{"compound": "Ge2SbAlTe5", "space_group": "P3m1", "method": "rev-vdW-DF2", "atomic volume [Å3/atom]": 28.4}
{"compound": "MoGe", "space_group": "P6/mmm", "method": "PBE", "atomic volume [Å3/atom]": 18.3}
{"compound": "CoNi3Ge4", "space_group": "Pm", "system": "-2.4% biaxial strain in the (001) plane", "method": "PBEsol", "atomic volume [Å3/atom]": 12.7}
{"compound": "BiSbO4", "space_group": "P-4m2", "method": "PBE", "atomic volume [Å3/atom]": 13.3, "expt.": "BiSbO4 (C2/c): volume = 12.86 Å³/atom (293 K, diffraction)"}